Compound	Space group	System	Functional	Remark	Result	observed
Ca2NbO10ScSi2	P-1	-	PBE0	-	computed direct gap E_g^dir 5.83 eV; computed E_g (with SOC) 5.80 eV; mass per unit volume 3.68 g cm⁻³; decomposition energy (negative if stable) 15 meV/atom	-
Au3Cu3Ta2Te8	R3m	temperature: 600, bands: hse06, doping: 19	r2SCAN's bands fitted to HSE06's (with spin-orbit coupling)	-	band gap (+) or band overlap (−) of the band structure used, in HSE06 with SOC 1.61 eV	-
Ge4O4Si8ThY2	R-3m	-	HSE06	-	computed direct gap E_g^dir 1.75 eV	-
CsTlCl2	Fm-3m	-	r²SCAN	-	total magnetic moment per atom 0.00 μ_B/atom	-
CaH4Th	P4/mmm	-	GGA-PBEsol	-	shear modulus of elasticity 32 GPa; Young's modulus E 82 GPa	-
GaP	-	-	r2SCANh	without LO-TO splitting	top zone-centre optical mode 364 cm⁻¹	highest zone-centre phonon 364.2 cm⁻¹ (far-infrared ellipsometry)
L12 Pt3Ti	-	-	r²SCAN	-	bulk modulus B_0 259 GPa	-
Br4CsTl3	Pm-3m	temperature: 600, bands: hse06, doping: 21	r2SCAN's bands fitted to HSE06's (with spin-orbit coupling)	-	band gap (+) or band overlap (−) of the band structure used, in HSE06 with SOC 2.73 eV	-
HgZn3Te4	I-42m	-	r2SCAN+rVV10	-	formation energy from the elements -0.44 eV per atom	-
OsReTi2	Fm-3m	-	r²SCAN	-	resistivity ρ at 300 K 8.3 μΩ-cm	-
F6NOP	P1	-	BSE on r2SCAN	-	oxygen K-edge XANES linear dichroic signal 15.52 Mb; energy of the first O K-edge peak below the conduction band minimum (BSE) 8.0 eV	-
LiNi2Si	Fm-3m	-	r²SCAN	-	minimum over directions of the r2SCAN phonon-limited resistivity ρ at room temperature 6.36 μΩ-cm; resistivity ratio of the least conductive to the most conductive direction at the r2SCAN level 1.00; electrical resistivity due to phonon scattering at 77 K, calculated with Ziman's formula and the r2SCAN functional 0.81 μΩ-cm; temperature coefficient of the phonon-limited resistivity at room temperature in r2SCAN 0.385 % per K; Drude relaxation time at room temperature (r2SCAN) 15.8 fs; intraband plasma energy at the r2SCAN level 6.98 eV	-
HfN5Ti3	C2/m	-	r²SCAN	-	V/N 10.2 Å³/atom	-
GeIn2P4Zn	I-42m	-	r²SCAN	-	formation energy from the elements -0.30 eV per atom	-
Pd5RbSb3	Cmcm	-	r²SCAN	-	total magnetic moment per atom 0.00 μ_B/atom	-
Zn2Ti3O8	P-1	-	PBE0	-	low-frequency dielectric constant 30.2	-